Benchmark for (H3O)NO3 (Pna21)

Density. Calculations give 1.94 g/cm³ with r²SCAN+rVV10. In the lab it is 1.764 g/cm³ (solid, 194 K) and 1.816 g/cm³ (orthorhombic, single crystal, 85 K, measured density).

Volume. Calculations give 8.65 Å³/atom with r²SCAN+rVV10. Experiment gives 9.20 Å³/atom (diffraction).